Computed values

ScTaO<sub>4</sub> [I-4m2] ([100] axis strained uniaxially by +1.5%) was studied in AM05, where its volume equals 13.2 A^3/atom.
In<sub>4</sub>N<sub>2</sub>PSb [Cm] (-1% (001) biaxial strain) was studied in PET-OMat-S (machine-learned potential), where its volume equals 22.7 A^3/atom.
GaS [I4/mcm] (at 2 GPa) was studied in DFT-PBEsol, where its volume equals 19.1 A^3/atom. As measured, GaS (P63/mmc) at ambient pressure has a volume of 21.57 Å³/atom (diffraction).
LaYSc<sub>2</sub>O<sub>6</sub> [P3m1] was studied in MACE-MPA-0 (machine-learned potential), where its volume equals 13.3 A^3/atom.
Ge2Sn2S3Te [Pmmm] was studied in PET-OMat-S (machine-learned potential), where its volume equals 24.5 A^3/atom.
Within DFT-PBE, HfCrC<sub>2</sub> [R-3m] is found to have a volume of 10.6 A^3/atom.
HfTaCSi [R3m] was studied in LAK, where its volume equals 15.0 A^3/atom.
Re1 S3 Te1 V1 [P3m1] was studied in PBE+D3(BJ), where its volume equals 18.8 A^3/atom.
In<sub>4</sub>NSb<sub>3</sub> [P3m1] was studied in PBE+D3(BJ), where its volume equals 30.2 A^3/atom.
Within MACE-MPA-0 (machine-learned potential), BiTaSe<sub>4</sub> [Cmmm] is found to have a volume of 28.4 A^3/atom.
MnCo<sub>3</sub> [P4/mmm] (-1% (001) biaxial strain) was studied in DFT-PBE, where its volume equals 11.5 A^3/atom.
Within DFT-PBEsol, FeCoPtNi [P2/m] is found to have a volume of 12.1 A^3/atom.
orthorhombic ZrTaGe2 (zirconium tantalum germanide) [Pmm2] (-0.8% [010] uniaxial strain) was studied in DFT-PBE, where its volume equals 18.4 A^3/atom.
ordered Si<sub>2.5</sub>Ge<sub>0.5</sub>N<sub>4</sub> [Pm] (+3% (001) biaxial strain) was studied in GFN1-xTB (tight binding), where its volume equals 12.0 A^3/atom.
diopside (CaMgSi2O6) [C2/c] (+1% biaxial strain in the (001) plane) was studied in PET-OMat-S (machine-learned potential), where its volume equals 11.6 A^3/atom. Experiment gives unstrained CaMgSi2O6 (C2/c) a volume of 10.98 Å³/atom (diffraction).
Nb<sub>2</sub>O<sub>5</sub> [Cmmm] was studied in SevenNet-0 (machine-learned potential), where its volume equals 14.4 A^3/atom. In the lab, Nb2O5 (C2/c) shows a volume of 11.91 Å³/atom (diffraction).